First-principles data

With PBE, we obtain for SrCaHf2O6 [I-42m] a hole effective mass mh* harmonically averaged over directions of 1.059 m₀. Calculations on VMnB4 [Pmmm] (+2.4% equibiaxial strain in (100)) with MACE-MPA-0 (machine-learned potential) yield an E_strain of 13.17 meV/atom and a ⟨σ∥⟩ (tension positive) of 10.94 GPa. Calculations on Y2TaNbO8 [C2] (+2% biaxial strain in the (001) plane) with PBEsol yield a hole effective mass mh* harmonically averaged over directions of 1.808 m₀, an E_strain of 6.323 meV/atom and a ⟨σ∥⟩ (tension positive) of 4.200 GPa. With PBEsol, we obtain for ZnBi2SnO6 [R3] a formation enthalpy of -1.45 eV atom⁻¹. Calculations on RbLaTiO4 [I4mm] with SevenNet-l3i5 (machine-learned potential) (remark: without LO-TO splitting) yield a top zone-centre optical mode of 866 cm^-1. With r2SCAN+rVV10, we obtain for HfZr3Se8 [P-3m1] (+1.6% equibiaxial strain in (0001)) (remark: without LO-TO splitting) a top zone-centre optical mode of 252 cm^-1. With PET-MAD-S 1.6 (machine-learned potential), we obtain for HfSi [P63/mmc] (started as NiAs type) (remark: doubtful: it relaxed to a cell whose proportions differ from the given one's by over 8%) an average volume per atom of 19.4 Å^3/atom. Experimentally, HfSi (Pnma) has a volume of 16.97 Å³/atom (diffraction). With GFN1-xTB (tight binding), we obtain for rock-salt gallium monoarsenide a bulk modulus of 68 GPa. In the lab, GaAs (F-43m) shows a bulk modulus of 74.66 GPa (298 K, isothermal). With PBEsol, we obtain for Sr2TiNbO6 [P4/mmm] (+2.25% shear strain between [110] and [001]) a N(E) within ~0.2 eV of EF of 0.208 states/eV per atom, an E_strain of 1.704 meV/atom and a tangential stress of 1.956 GPa. Calculations on Pb2SnSeTe2 [Cm] with r²SCAN yield an a of 23.41 Å, a length of lattice vector b of 4.494 Å, a lattice constant c of 7.888 Å, a D_calc of 7.356 g/cm3, an average nearest-neighbor distance ⟨dNN⟩ of 3.036 Å and a cell angle beta (conventional cell) of 109.4 deg. With PBE, we obtain for 8H-SiC [P63mc] (-0.8% uniaxial strain along [1-100]) a hole effective mass mh* harmonically averaged over directions of 0.663 m₀, an E_strain of 0.984 meV/atom and an applied uniaxial stress (σ > 0 for tension) of -3.693 GPa. In experiments on unstrained SiC (α, P63mc), the hole mass is 1 m_e (weighted average). Calculations on tungsten monophosphide (WP) [P-6m2] (at 2.5 GPa) with LDA (VWN) yield a N(E) within ~0.2 eV of EF of 0.372 states/eV per atom and a mean carrier speed at the Fermi energy of 6.945 10⁵ m/s. With r2SCAN+rVV10, we obtain for BaIn2HfO6 [P4/mmm] a calculated minimum direct energy gap of 2.191 eV. With r²SCAN, we obtain for Hf2NbN3 [I4/mmm] (under uniaxial strain of +2.4% in the [001] direction, other dimensions fixed) a calculated energy band gap of 0.00 eV. Calculations on SnHgSeTe [Pmm2] (under uniaxial strain of +4.5% in the [010] direction, other dimensions fixed) with rSCAN yield a calculated energy band gap of 0.00 eV. Calculations on MnTiO4 [Cmmm] (+1.6% equibiaxial strain in (100)) with CHGNet 0.3.0 (machine-learned potential) yield an average volume per atom of 10.5 Å^3/atom. Calculations on Sr2TiSnO6 [Fm-3m] with HSEsol yield a calculated minimum direct energy gap of 4.676 eV. With PET-OMat-S (machine-learned potential), we obtain for NbCo2Pt [P4/mmm] (under uniaxial strain of +2% in the [110] direction) an average volume per atom of 13.5 Å^3/atom. Calculations on Li2NiW2O8 [P-1] (-1% equibiaxial strain in (010)) with PBE yield a maximum first-shell bond length around tungsten of 2.284 Å and a perpendicular strain ε⊥ along the (010) normal of 0.705 %. With r²SCAN, we obtain for ZrTi3Si4 [Cmc21] (+1.5% equibiaxial strain in (100)) a maximum first-shell bond length around zirconium of 2.891 Å and a perpendicular strain ε⊥ along the (100) normal of -1.078 %. Calculations on a sheet of Mo3WS4Se4 with HSE06 (remark: doubtful) yield an electron affinity χ of 3.39 eV. With PBE, we obtain for body-centered cubic nickel a N(E) within ~0.2 eV of EF of 1.641 states/eV per atom, a mean carrier speed at the Fermi energy of 2.681 10⁵ m/s, a spin polarization ratio near the Fermi energy of -68.69 %, a maximum local spin moment of 0.577 Bohr magnetons and an energy relative to fcc of 93.86 meV/atom. As measured, Ni (Fm-3m) has an ordered moment of 0.62 μB (for Ni, neutron scattering). With SevenNet-0 (machine-learned potential), we obtain for WMo2Si6 [C222] (-0.75% equibiaxial strain in (010)) an E_strain of 1.016 meV/atom and a ⟨σ∥⟩ (tension positive) of -1.588 GPa. With SevenNet-l3i5 (machine-learned potential), we obtain for Hf4PdCd [C2/m] (under uniaxial strain of -1% in the [010] direction) an E_strain of 0.294 meV/atom and an applied uniaxial stress (σ > 0 for tension) of -0.441 GPa.